Computed values

- T2-Al₂MgC₂ in P3̄m1, #164, under uniaxial strain of -3% in the [112̄0] direction: PET-OMat-S (machine-learned potential) cell volume per atom 11 Å³ per atom; vs lab value: unstrained Al2MgC2 (P-3m1): volume = 11.49 Å³/atom (298 K, diffraction)
- Cu2O in Pn-3m, at 4 GPa: TPSS cell volume per atom 13 Å³ per atom; vs lab value: Cu2O (Pn-3m) at ambient pressure: volume = 12.96 Å³/atom (diffraction)
- zinc-blende InAs in F-43m: PET-OMAD-S (machine-learned potential) cell volume per atom 28 Å³ per atom; vs lab value: volume = 27.79 Å³/atom (diffraction)
- trigonal AlIn₃N₄ in P3m1, #156: GFN1-xTB (tight binding) cell volume per atom 16 Å³ per atom
- cubic NaSbF₆ (sodium hexafluoroantimonate(V)) in Fm3̄m, #225, under uniaxial strain of -1.5% in the [111] direction: DFT (LDA) cell volume per atom 17 Å³ per atom; vs lab value: unstrained NaSbF6 (Fm-3m): volume = 17.13 Å³/atom (diffraction)
- rhombohedral InNaF₂ in R3̄m, #166: optB88-vdW cell volume per atom 16 Å³ per atom
- cubic GaRhLi₂ in F4̄3m, #216: SCAN cell volume per atom 13 Å³ per atom; vs lab value: volume = 13.72 Å³/atom (diffraction)
- hexagonal TaAs (tantalum monoarsenide) in P6̄2m, #189: DFT (r2SCAN) cell volume per atom 20 Å³ per atom
- NiAs-type zirconium monotelluride: CHGNet 0.3.0 (machine-learned potential) cell volume per atom 24 Å³ per atom; vs lab value: volume = 22.49 Å³/atom (diffraction)
- antifluorite disodium sulfide, at 6 gigapascals: DFT-PBEsol cell volume per atom 20 Å³ per atom; vs lab value: Na2S (Fm-3m) at ambient pressure: volume = 23.39 Å³/atom (diffraction)
- rhombohedral NaNCSe in R3m, #160: WC cell volume per atom 22 Å³ per atom
- tetragonal Ga₂InP₃ in I4̄m2, #119: GFN1-xTB (tight binding) cell volume per atom 23 Å³ per atom
- tetragonal AlB₂N₃ in I4̄m2, #119, -1.6% biaxial strain parallel to (001): revPBE cell volume per atom 7 Å³ per atom
- rhombohedral KLaS₂ (potassium lanthanum sulfide) in R3̄m, #166: DFT-PBEsol cell volume per atom 28 Å³ per atom; vs lab value: volume = 28.79 Å³/atom (300 K, diffraction)
- tetragonal B₃N₂P in I4̄m2, #119: DFT-PBE cell volume per atom 8 Å³ per atom
- InBN2 in P-4m2, -1% biaxial strain in the (110) plane: DFT-PBEsol cell volume per atom 10 Å³ per atom